Computed values

r²SCAN predicts that Tb2TiN2S2 (space group Cmce) has a heat of formation of -2.10 eV/atom. r2SCAN+rVV10 predicts that HfZrBr4Cl4 (space group P2/c) has a heat of formation of -1.86 eV/atom. r²SCAN gives GdRu2 (space group P63/mmc) a heat of formation of -0.26 eV/atom. In the lab, it shows a formation enthalpy of -65.1 kJ/mol (powder, direct synthesis calorimetry). GGA-PBE gives BaIr3B2 (space group P6/mmm) a heat of formation of -0.36 eV/atom.